DFT results

- cuprous oxide [Pn-3m, #224]: HSEsol computed bandgap 2.08 eV; vs experiment: band gap 2.17 eV (cuprite)
- GeSeSnTe [Cm, #8]: DFT-HSE06 computed Eg (direct) 0.365 eV
- ClCoNiP [P3m1, #156]: DFT (LDA) (remark: doubtful: it includes the strain energy of another functional's geometry) heat of formation -0.17 eV atom⁻¹
- half-Heusler ScNiBi [F-43m]: DFT-r2SCAN bulk modulus B0 99 GPa
- Ba2O6TaZr [P4/mmm, #123]: DFT-PBEsol DOS near EF (about ±0.2 eV) 0.182 states/eV per atom, isotropic shear modulus μ (Hill approximation) 100.2 GPa, Hill-averaged Young's modulus 253.1 GPa, c11 359.9 GPa, c12 90.31 GPa, c13 86.32 GPa
- FeCoNi2 [Pmm2]: DFT-PBEsol heat of formation -0.06 eV atom⁻¹
- GeO6SnZn2 [R3, #146]: mBJ electron effective mass m* 0.31 m_0
- N2WZr [R-3m, #166]: DFT-PBE DOS near EF (about ±0.2 eV) 0.473 states/eV per atom, mean magnitude of the group velocity on the Fermi surface 5.982 10⁵ m/s
- Pb2ZrTiO6 [Imm2], +0.75% shear strain between [001] and [010]: DFT-r2SCAN computed bandgap 2.80 eV
- CoGaInLa [Cmmm, #65]: vdW-DF mean atomic volume 23.0 Å³ per atom
- cubic aluminum arsenide, (001)-plane biaxial strain: -4.5%, cell clamped out of plane: PBE0@PBE computed bandgap 2.47 eV; vs experiment: unstrained AlAs (F-43m): band gap 2.16 eV (298 K)
- O4TaTi [R-3m, #166]: CHGNet 0.3.0 (machine-learned potential) c44 124.2 GPa, polycrystalline Poisson's ratio ν (Hill average) 0.357, longitudinal sound speed in the polycrystalline material 6.681 km s⁻¹, vt (polycrystal) 3.149 km s⁻¹, elastic-constant Debye temperature TD 489.5 K
- Ni2Si2Y [I4/mmm, #139]: DFT-PBEsol mean atomic volume 14.6 Å³ per atom; vs experiment: volume 14.97 Å³/atom (diffraction)
- PtSeTe, two-dimensional structure: LDA (VWN) DOS near EF (about ±0.2 eV) 0.309 states/eV per atom
- HfSSe [P-3m1, #164], -1.5% (0001) biaxial strain: PBE+D3(BJ) mean atomic volume 22.4 Å³ per atom
- InN3Sc2 [I4/mmm, #139]: PET-MAD-S 1.6 (machine-learned potential) c44 141.1 GPa
- HfMoN2 [P-3m1, #164], uniaxially strained by +1.5% along [1-100]: DFT-PBEsol DOS near EF (about ±0.2 eV) 0.288 states/eV per atom
- NiP2Se6Ti [C2, #5]: rev-vdW-DF2 ρ 4.708 g/cm³, average nearest-neighbor distance 2.279 Å, a-axis length 6.174 Å, length of lattice vector b 10.99 Å, length of lattice vector c 6.918 Å, lattice parameter β (conventional cell) 105.2 °
- InNaO [P4/mmm, #123]: DFT-PBEsol mean atomic volume 16.5 Å³ per atom
- CrO9Sr3Ti2 [Cmmm, #65]: PBE+U a-axis length 5.567 Å, length of lattice vector b 16.70 Å, length of lattice vector c 3.903 Å
- TaWMoN3 [R3], +4.5% biaxial strain in the (0001) plane: DFT-r2SCAN mean atomic volume 11.1 Å³ per atom
- BrCl2Cu3 [Immm, #71]: RPBE (remark: doubtful: the gap is so narrow that the bands may be crossed or inverted) computed Eg (direct) 0.436 eV
- wurtzite mercury telluride [P6_3mc, #186]: DFT (LDA) isotropic shear modulus μ (Hill approximation) 11.74 GPa, Hill-averaged Young's modulus 32.92 GPa, c33 81.84 GPa, c44 10.41 GPa, vt (polycrystal) 1.184 km s⁻¹, elastic-constant Debye temperature TD 125.0 K; vs experiment: HgTe (F-43m): shear modulus 14.7 GPa, Young's modulus 39.4 GPa (290 K, Hill average from single-crystal stiffnesses), Debye temperature 141.5 K
- Al16Cr2Pt7Sm2 [Immm, #71]: DFT-PBE heat of formation -0.72 eV atom⁻¹